C12H12N6O4 (P-1): calculated and measured properties

Volume. Calculations give 9.6 Å³/atom with r2SCAN+rVV10. Experiment gives 10.56 Å³/atom (293 K, diffraction).